How well do first-principles methods describe La5FeRe3O16 (P-1)?

Volume: calculated: r²SCAN+U 13 Å³/atom | measured: 12.91 Å³/atom (diffraction)
Curie-Weiss temperature: calculated: DFT-r2SCAN -367 K | measured: -84 K (pillared perovskite)